First-principles data

With SevenNet-l3i5 (machine-learned potential), we obtain for ordered ScTa0.5Nb0.5RuFe in #99 (1 + 1 superlattice) a shear modulus (Hill average) of 41.36 GPa, a Young's modulus (Hill average) of 113.1 GPa, an elastic constant C11 of 225.9 GPa, an elastic constant C12 of 157.6 GPa, an elastic constant C13 of 111.9 GPa and an elastic constant C33 of 141.6 GPa.

Calculations on Ni6FePt in Fm-3m (1 + 1 superlattice) with PET-OMat-S (machine-learned potential) yield a shear modulus (Hill average) of 93.32 GPa and a Young's modulus (Hill average) of 239.6 GPa.

In the lab, AlAs (F-43m) shows a shear modulus of 44 GPa, a Young's modulus of 116 GPa, a C11 of 119.3 GPa (zinc blende, 300 K), a C12 of 57.2 GPa (zinc blende, 300 K), a C44 of 59.5 GPa (zinc blende, 300 K) and a Poisson's ratio of 0.3 (zincblende). With PBE+D3(BJ), we obtain for aluminum arsenide (AlAs) a shear modulus (Hill average) of 40.19 GPa, a Young's modulus (Hill average) of 101.9 GPa, an elastic constant C11 of 109.1 GPa, an elastic constant C12 of 55.26 GPa, an elastic constant C44 of 52.61 GPa and a Poisson's ratio (Hill average) of 0.268.

With PET-MAD-S 1.6 (machine-learned potential), we obtain for ordered Hf1.5Zr0.5SiN in #6 a shear modulus (Hill average) of 86.90 GPa, a Young's modulus (Hill average) of 217.8 GPa, a highest zone-centre vibration of the computed cell of 520.9 cm⁻¹, a Poisson's ratio (Hill average) of 0.253, a longitudinal speed of sound in a polycrystal of 5.150 km/s and a transverse speed of sound in a polycrystal of 2.962 km/s.

With MACE-MPA-0 (machine-learned potential), we obtain for ordered AgGa0.5Al0.5O2 in #164 a shear modulus (Hill average) of 61.74 GPa, a Young's modulus (Hill average) of 162.6 GPa, an elastic constant C11 of 241.5 GPa, an elastic constant C12 of 86.50 GPa, an elastic constant C13 of 67.09 GPa and an elastic constant C33 of 439.3 GPa.

With PET-OMat-S (machine-learned potential), we obtain for Cu3TeSe in Pm (2 + 2 superlattice) a shear modulus (Hill average) of 11.62 GPa, a Young's modulus (Hill average) of 32.96 GPa, a Poisson's ratio (Hill average) of 0.418, a longitudinal speed of sound in a polycrystal of 3.393 km/s, a transverse speed of sound in a polycrystal of 1.274 km/s and an elastic Debye temperature of 163.0 K.

With PET-OMat-S (machine-learned potential), we obtain for MnCoPtNi in #123 a shear modulus (Hill average) of 90.02 GPa, a Young's modulus (Hill average) of 228.7 GPa, an elastic constant C11 of 250.0 GPa, an elastic constant C12 of 138.0 GPa, an elastic constant C13 of 127.5 GPa and an elastic constant C33 of 213.0 GPa.

With PET-MAD-S 1.6 (machine-learned potential), we obtain for Cs4PdPtC4 in #164 (1 + 1 superlattice) a shear modulus (Hill average) of 11.58 GPa, a Young's modulus (Hill average) of 31.17 GPa, an elastic constant C11 of 35.36 GPa, an elastic constant C12 of 19.02 GPa, an elastic constant C13 of 10.49 GPa and an elastic constant C33 of 223.0 GPa.

With EAM (force field), we obtain for NiAgCu2 in #139 a shear modulus (Hill average) of 20.65 GPa, a Young's modulus (Hill average) of 58.40 GPa, an elastic constant C11 of 123.7 GPa, an elastic constant C12 of 102.7 GPa, an elastic constant C13 of 111.7 GPa and an elastic constant C33 of 124.8 GPa.

Calculations on PbGePAs in #8 with PET-OMat-S (machine-learned potential) yield a shear modulus (Hill average) of 18.32 GPa, a Young's modulus (Hill average) of 48.55 GPa, a highest zone-centre vibration of the computed cell of 259.5 cm⁻¹, a Poisson's ratio (Hill average) of 0.325, a longitudinal speed of sound in a polycrystal of 3.193 km/s and a transverse speed of sound in a polycrystal of 1.626 km/s.

Calculations on MoNiCuIr in #47 with PET-OMat-S (machine-learned potential) yield a shear modulus (Hill average) of 72.52 GPa, a Young's modulus (Hill average) of 197.7 GPa, a highest zone-centre vibration of the computed cell of 228.3 cm⁻¹, a Poisson's ratio (Hill average) of 0.363, a longitudinal speed of sound in a polycrystal of 5.114 km/s and a transverse speed of sound in a polycrystal of 2.372 km/s.

In the lab, SrCl2 (Fm-3m) shows a shear modulus of 16.1 GPa (fluorite), a C11 of 70.2 GPa (195 K, ultrasonic pulse echo), a C12 of 17.3 GPa (195 K, ultrasonic pulse echo), a C44 of 9.72 GPa and a Poisson's ratio of 0.292. Calculations on fluorite-type SrCl2 in Fm-3m with PET-MAD-S 1.6 (machine-learned potential) yield a shear modulus (Hill average) of 14.91 GPa, a Young's modulus (Hill average) of 39.65 GPa, an elastic constant C11 of 74.93 GPa, an elastic constant C12 of 20.72 GPa, an elastic constant C44 of 9.76 GPa and a Poisson's ratio (Hill average) of 0.330.